Hf2NbO8Ti in #111, -0.8% strain applied along the [001] axis
functional: GGA-PBE
cell volume per atom: 10.8 A^3/atom

N6Nb2Ti3Zr in #123
functional: GGA-PBEsol
cell volume per atom: 10.2 A^3/atom

SeTeZn2 in #115, (100)-plane biaxial strain: -0.5%
functional: GGA-PBEsol
energy relative to the unstrained structure: 0.616 meV/atom

PbSSeSn in #6, (001)-plane biaxial strain: -3%
functional: rev-vdW-DF2
remark: doubtful: the gap is so narrow that the bands may be inverted
electron band mass: 0.23 m0

hexagonal La2O3 in P-3m1, -1% biaxial strain in the (0001) plane
functional: GGA-PBEsol
energy relative to the unstrained structure: 2.529 meV/atom
mean biaxial stress (tension positive): -2.458 GPa

TaSi5C5Sn in Cm
functional: MACE-MPA-0 (machine-learned potential)
incompressibility: 158 GPa

V in Im-3m
functional: r²SCAN
elastic constant C44: 16.55 GPa
Poisson's ratio from the Hill-averaged bulk and shear moduli: 0.427
longitudinal sound speed in the polycrystalline material: 6.052 km s⁻¹
polycrystalline transverse sound velocity: 2.162 km s⁻¹
θ_D from elastic constants: 309.0 K
measured: C44 = 43 GPa (bcc), Poisson's ratio = 0.36 (commercial-purity metal), longitudinal speed of sound = 6.02 km/s (isotropic average of ultrasonic elastic constants of Katahara et al.), transverse speed of sound = 2780 m/s (bcc), Debye temperature = 390 K

ZnTe in P6422
functional: GGA-PBEsol
remark: doubtful: it includes the strain energy of another functional's geometry
relative energy vs. the sphalerite-type polymorph: 128.4 meV/atom

tetragonal N3Nb4, (001)-plane biaxial strain: -2.4%
functional: PET-OMAD-S (machine-learned potential)
cell volume per atom: 11.3 A^3/atom

C2GeIn4 in #160
functional: rev-vdW-DF2
cell volume per atom: 20.8 A^3/atom

GeSi4Sn3 in #3, uniaxial ε_[010] = +3%, ε_⊥ = 0
functional: TPSS
computed band gap: 0.00 eV

Ta3VO8 in P2/m
functional: CHGNet 0.3.0 (machine-learned potential)
lowest zone-centre optic mode frequency (negative when imaginary): 53.59 cm⁻¹

full-Heusler AlRu2Ta, pressurized to 15 GPa
functional: PET-OMat-S (machine-learned potential)
remark: without LO-TO splitting
highest-frequency Γ mode without LO–TO splitting: 329 cm⁻¹

Fe2MnNi3 in #12
functional: MEAM (force field)
remark: without LO-TO splitting
highest-frequency Γ mode without LO–TO splitting: 271 cm⁻¹

OSn, nanosheet
functional: WC
ionization potential: 5.18 eV

ScN in P63mc, on the lattice of InN
functional: r²SCAN
computed band gap: 3.20 eV
measured: unstrained ScN (Fm-3m): band gap = 0.9 eV

AlAsGa3P3 in #8, (010)-plane biaxial strain: +1.5%
functional: GLLB-SC
remark: doubtful
electron band mass: 0.37 m0

Os4GeSi3 in R3
functional: GGA-PBE
remark: doubtful
electron band mass: 1.27 m0

HgZnTe2 in P-4m2
functional: DFT-LDA
cell volume per atom: 29.8 A^3/atom

AlAs6In5 in #8
functional: MACE-MPA-0 (machine-learned potential)
cell volume per atom: 28.5 A^3/atom

Ge2HfO8Zr in #82, (001)-plane biaxial strain: +1%
functional: GGA-PBE
energy relative to the unstrained structure: 2.563 meV/atom
mean biaxial stress (tension positive): 4.224 GPa

CdS3SeZn3 in #8, (001)-plane biaxial strain: -0.8%
functional: r²SCAN
cell volume per atom: 21.6 A^3/atom

Co3V in #139
functional: GGA-PBEsol
N(E) within ~0.2 eV of E_F: 1.134 states/eV per atom
avg. Fermi velocity v_F: 2.346 10⁵ m/s
spin polarization around the Fermi energy: -21.12 %
highest spin magnetic moment among all atomic sites: 0.931 μ_B

Pt4AgCuIn2 in P4/mmm
functional: MACE-MPA-0 (machine-learned potential)
cell volume per atom: 16.5 A^3/atom

CrN2Ti in #164, (0001)-plane biaxial strain: +1%
functional: GGA-PBEsol
a-axis length: 2.985 angstrom
lattice parameter c: 14.00 angstrom
D_calc: 5.899 g cm⁻³
average nearest-neighbor distance: 2.067 angstrom
minimum first-shell coordination distance d_min of Ti: 2.089 angstrom
largest Ti–ligand distance in the first coordination shell: 2.113 angstrom

Cs2O4TlV in #11
functional: PBE+U
E_f: -2.10 eV/atom

Hg2SSe in P63mc
functional: SevenNet-l3i5 (machine-learned potential)
cell volume per atom: 29.0 A^3/atom

TaGe in F-43m
functional: RPBE
N(E) within ~0.2 eV of E_F: 0.848 states/eV per atom
avg. Fermi velocity v_F: 3.707 10⁵ m/s
elastic constant C11: 92.06 GPa
elastic constant C12: 79.31 GPa
elastic constant C44: -11.09 GPa

GaP4Sc3 in #8
functional: GGA-PBE
hole eff. mass (directional harmonic avg.): 1.073 m0

Sn3Ge5 in P3m1, -0.5% biaxial strain in the (0001) plane
functional: GFN1-xTB (tight binding)
energy relative to the unstrained structure: 0.209 meV/atom
mean biaxial stress (tension positive): -0.169 GPa

CrO6W in #123, pressurized to 3 GPa
functional: GGA-PBEsol
cell volume per atom: 12.6 A^3/atom

CGeOSn in #156
functional: HSE
computed band gap: 0.00 eV